Calculated properties

r2SCAN+D3 run on danburite (CaSi2B2O8) finished: formation energy from the elements = -3.0 eV/atom
AM05 run on cubic Laves phase GdIr2 finished: spin magnetic moment of Gd = 6.96 Bohr magnetons
r2SCAN0 run on cubic perovskite BaZrO3 finished: formation energy from the elements = -3.7 eV/atom [experiment: formation enthalpy = -1779.5 kJ/mol (298 K)]
PBE0 run on monoclinic NiP2 finished: volume = 15 Å3/atom [experiment: volume = 14.59 Å³/atom (diffraction)]
OFR2 run on AuI [P42/ncm] finished: formation energy from the elements = 0.0 eV/atom [experiment: formation enthalpy = 0.2 kcal/mol, or 0.0043 eV/atom (298 K)]
DFT-LDA run on CsCl-type CsI [Pm-3m] finished: highest zone-centre mode frequency (LO/TO splitting included) = 93.8 1/cm, zone-centre longitudinal optic mode frequency = 93.8 1/cm [experiment: zone-centre LO phonon = 85 cm⁻¹ (CsCl type, infrared reflectivity oscillator fit)]
LAK run on CsErZnTe3 [Cmcm] finished: a = 4.468 Å, b-axis lattice constant = 17.195 Å, unit-cell edge length c = 11.803 Å [experiment: a = 4.36, b = 16.706, c = 11.534 Å (153 K, diffraction, on the paper's own axes)]
PBE0 run on LuCo3 [R-3m] finished: spin magnetic moment of Lu = 0.32 Bohr magnetons, spin magnetic moment of Co = 2.08 Bohr magnetons
MS2 run on MgAl2O4 spinel [Fd-3m] finished: second-order elastic constant C33 = 281 GPa, second-order elastic constant C44 = 152 GPa, second-order elastic constant C66 = 152 GPa [experiment: C44 = 157.58 GPa (spinel, single crystal, 298 K)]
CAM-B3LYP run on chalcopyrite CuAlSe2, using the r²SCAN-relaxed structure finished: calculated lowest direct bandgap = 4.98 eV [experiment: band gap = 2.61 eV (diffuse reflectance)]
r2SCAN+D3 run on half-Heusler MnNiSb [F-43m] finished: a = 5.858 Å [experiment: a = 5.915 Å (MgAgAs type)]
vdW-DF3-opt2 run on O3-LiCoO2 finished: second-order elastic constant C33 = 225 GPa, second-order elastic constant C44 = 62.7 GPa, second-order elastic constant C66 = 127 GPa
MS2 run on NbSe3 [P21/m] finished: formation energy from the elements = -0.7 eV/atom
r2SCAN+rVV10 run on inyoite (CaB3O3(OH)5·4H2O) finished: bulk elastic modulus = 34 GPa
r²SCAN run on cubic CdF2 finished: static εr = 8 [experiment: static permittivity = 8.33 (fluorite, 298 K)]
r2SCAN0 run on AlI3 [P21/c] finished: calculated bandgap energy = 5.2 eV
vdW-DF-cx run on thiospinel MnCr2S4 finished: longitudinal elastic wave velocity = 5.71 km s⁻¹, transverse sound velocity vt = 2.91 km s⁻¹, T_Debye = 372 K
revPBE+D3 run on SbO2 [Pna21] finished: formation energy from the elements = -1.3 eV/atom [experiment: formation enthalpy = -214 kcal/mol for Sb2O4 (orthorhombic, 298 K)]
vdW-DF2 run on GdPt [Pnma] (remark: in its own antiferromagnetic order) finished: magnetization M = 0.0 μB per atom [experiment: saturation moment per atom = 3.35 μB (polycrystal, 4.2 K, spontaneous magnetization)]
HSE run on monoclinic ZnAs2, using the r²SCAN-relaxed structure finished: calculated lowest direct bandgap = 0.92 eV [experiment: band gap = 0.92 eV]
revPBE+D3 run on Hg3Se2Br2 [C2/m] finished: formation energy from the elements = -0.3 eV/atom
revPBE+D3 run on CsOH [Cmc21] finished: formation energy from the elements = -1.3 eV/atom [experiment: CsOH (Cmcm): formation enthalpy = -1.464 eV/atom]
PBE0 run on Hg7InS6Cl5 [P-1] finished: volume = 27 Å3/atom [experiment: volume = 25.02 Å³/atom (293 K, diffraction)]
PBE+D3 run on HfAu [P4/nmm] finished: formation energy from the elements = -0.6 eV/atom
r²SCAN run on YFe3 [R-3m] finished: a = 5.189 Å, unit-cell edge length c = 24.343 Å [experiment: a = 5.133, c = 24.6 Å (PuNi3 type)]
HSEsol run on Bi2I4O13 [P212121] finished: calculated bandgap energy = 4.5 eV
revPBE+D3 run on Al2W3O12 [Pbcn] (remark: D3 may have made this false) finished: volume = 16 Å3/atom
DFT-LDA run on hexagonal Sc3In [P63/mmc] finished: longitudinal elastic wave velocity = 5.11 km s⁻¹, transverse sound velocity vt = 2.90 km s⁻¹, T_Debye = 345 K [experiment: Debye temperature = 343 K (from elastic constants, sound velocity)]
r²SCAN run on TlGaTe2 [I4/mcm] finished: formation energy from the elements = -0.5 eV/atom
revPBE+D3 run on cubic ZrW2O8 [P213] (remark: D3 may have made this false) finished: G (polycrystalline average) = 28.6 GPa, polycrystalline Young's modulus E = 77.0 GPa, polycrystalline Poisson's ratio ν = 0.348, second-order elastic constant C11 = 131 GPa, second-order elastic constant C12 = 61.5 GPa, second-order elastic constant C13 = 61.5 GPa [experiment: C11 = 128.4 GPa (alpha, cubic, 300 K, resonant ultrasound), C12 = 75.5 GPa (0 K, resonant ultrasound)]
r2SCAN+rVV10 run on scheelite-type SrMoO4 [I41/a] finished: highest zone-centre mode frequency (LO/TO splitting included) = 920 1/cm
GGA-PBEsol run on La2Zr2O7 [Fd-3m] finished: a = 10.737 Å [experiment: a = 10.808 Å (diffraction)]